1. trirutile NiTa2O6: Meep, on r2SCAN with the gap of HSE06 wire-grid extinction ratio (ER) at λ = 248 nm 7.9 dB, TM transmittance of the wire-grid polarizer at 248 nm 75 %
2. Li1 Sn1 [Fd-3m]: r2SCAN+rVV10 volumetric mass density 4.58 g cm⁻³, E_compound − E_competing phases 189 meV atom⁻¹, cohesive energy per atom 2.70 eV atom⁻¹, DOS(EF) 0.30 per eV per atom
3. Cu2 S2 Si1 Te2 Zn1 [C2], temperature: 300: HSE06 component of the lattice thermal conductivity tensor along c at 300 K (DFT-HSE06, BTE) 4.89 W/(m K)
4. Co1 O8 Ta2 Zn2 [C2/c]: HSE06 calculated band gap 4.55 eV
5. Hf2 Si1(112) surface [I4/mcm]: r2SCAN+rVV10 workfunction 3.60 eV
6. Cu9 Mg2 Sr1 [P6_3/mmc]: r²SCAN volume 14.8 Å³ per atom
7. Al3 Fe2 [I4/mmm]: r2SCAN, with independent particles extinction coefficient κ of the film at a wavelength of 365 nm 2.13, film n at 365 nm 3.18
8. Ge1 O3 Ti1 [R-3]: r²SCAN bulk modulus K 37 GPa
9. CsHS3 [P21]: r2SCAN+rVV10 volumetric mass density 2.87 g cm⁻³, E_compound − E_competing phases 29 meV atom⁻¹, cohesive energy per atom 3.04 eV atom⁻¹
10. As1 Cd2 I1 [I-42d]: r²SCAN enthalpy of formation -0.40 eV atom⁻¹
11. BaSrNbSiO6 [F-43m]: GGA-PBEsol shear modulus μ 99 GPa, elastic modulus 255 GPa
12. orthorhombic MoF6(210) surface: r2SCAN+rVV10 surface formation energy 0.12 J m-2
13. RbF·H2O [Pnma]: r2SCAN+rVV10 total magnetic moment per atom 0.00 μB per atom
14. Ca3SbBO3 [P63/mmc]: r2SCAN, quasi-harmonic to first order r²SCAN orientation-averaged coefficient of linear thermal expansion at 300 K 13.2 10⁻⁶/K, mean linear CTE (300–1000 K, r2SCAN) 14.1 10⁻⁶/K, average Grüneisen parameter at 300 K (r2SCAN) 1.45, isochoric temperature derivative of pressure at 300 K from r2SCAN 2.52 MPa/K
15. As1 Mg1 Pd3 [Pnma]: r2SCAN+rVV10 total magnetic moment per atom 0.00 μB per atom
16. BaMnSe2 [Pnma]: r2SCAN+rVV10 enthalpy of formation -1.68 eV atom⁻¹
17. LiNbO3-type ZnSnO3, temperature: 300, bands: hse06, carriers: electrons, doping: 19: phonons at Γ and the response to a field (r2SCAN) zero-frequency dielectric constant ε(0) given to AMSET 15.7, effective polar phonon energy 59 meV
18. K1 O2 Sn1 [P-1]: HSE06 calculated smallest direct band-gap energy Eg,dir 3.84 eV
19. pyrochlore Ca2Sb2O7: r2SCAN+rVV10 volume 12.5 Å³ per atom [expt.: volume = 12.27 Å³/atom (diffraction)]
20. Co2ZnSi [P4/mmm]: GGA-PBEsol total magnetic moment per atom 0.00 μB per atom
21. GeSb4S7 [P-3m1]: HSE06+D3 volume 22.3 Å³ per atom
22. chalcopyrite AgGaSe2: r²SCAN r2SCAN Boltzmann-transport lattice thermal conductivity κl along the best-conducting direction at 300 K 0.83 W/(m K)
23. O1 S2 Y2 [P2_1/c]: an optimally tuned hybrid (PBE-based, with a spin-orbit correction) calculated energy difference ΔEg between the smallest direct and fundamental band gaps using the optimally tuned (OT) hybrid 0.10 eV
24. Al2 Hg1 S4 [Fd-3m]: r2SCAN+rVV10 lattice thermal conductivity κa at 300 K from r2SCAN BTE calculations 3.84 W/(m K), r2SCAN lattice thermal conductivity κL in the b direction at 300 K from the phonon Boltzmann equation 3.84 W/(m K), κL along c at 300 K (r2SCAN-BTE) 3.84 W/(m K), Λ50 at 300 K (phonon BTE, r2SCAN) 11.4 nm, isotropic average of the lattice thermal conductivity tensor at 300 K without isotopic disorder (phonon Boltzmann equation, r2SCAN meta-GGA) 3.87 W/(m K), four-phonon contribution to the total scattering rate of heat-carrying phonons at 300 K (BTE, r2SCAN) 9.0 %
25. AgRu2V3O12 [P-1]: r2SCAN+U largest atom-resolved magnetic moment 0.98 μB, magnetization 0.00 T, min(E_non-FM) − EFM -19 meV per magnetic atom
26. pyrochlore Y2Ir2O7: r²SCAN 1/α at 30.4 nm (TDDFT) 10.7 nm, 1/α at 58.4 nm (TDDFT) 8.4 nm, TDDFT reflectance at 30.4 nm 3.07 %, TDDFT reflectance at 58.4 nm 6.9 %
27. fergusonite YNbO4 [C2/c]: Boltzmann equation in the hybrid HSE06 relative coherence contribution to the lattice thermal conductivity at 300 K (BTE, HSE06) 9.78 %, κ_lat anisotropy (most conductive over least conductive direction) at T = 300 K in HSE06 1.42, phonon thermal conductivity κph at 300 K in the direction of poorest heat conduction, calculated with HSE06 3.78 W/(m K), mean relative phonon linewidth at 300 K (HSE06) 2.5 %, orientationally averaged κph at T = 300 K from the BTE with HSE06 force constants 4.79 W/(m K)
28. CaNb4O8 [Cm]: r2SCAN, with independent particles extinction coefficient κ of the film at a wavelength of 365 nm 1.08, film n at 365 nm 2.31
29. Ba1 O4 Ru1 [I4_1/a]: r²SCAN volumetric mass density 5.01 g cm⁻³, E_compound − E_competing phases 8 meV atom⁻¹, cohesive energy per atom 5.09 eV atom⁻¹
30. Ag1 Al3 As2 Te2 [P-4m2]: r²SCAN lattice thermal conductivity κa at 300 K from r2SCAN BTE calculations 3.82 W/(m K), r2SCAN lattice thermal conductivity κL in the b direction at 300 K from the phonon Boltzmann equation 3.82 W/(m K), κL along c at 300 K (r2SCAN-BTE) 1.21 W/(m K), Λ50 at 300 K (phonon BTE, r2SCAN) 16.5 nm, isotropic average of the lattice thermal conductivity tensor at 300 K without isotopic disorder (phonon Boltzmann equation, r2SCAN meta-GGA) 2.97 W/(m K), four-phonon contribution to the total scattering rate of heat-carrying phonons at 300 K (BTE, r2SCAN) 20.0 %
31. B2 Ca1 O6 Sr2 [C2/c]: r²SCAN volume 13.0 Å³ per atom
32. Sn3 Sr4 Tl1 [Pmm2]: r²SCAN total magnetic moment per atom 0.00 μB per atom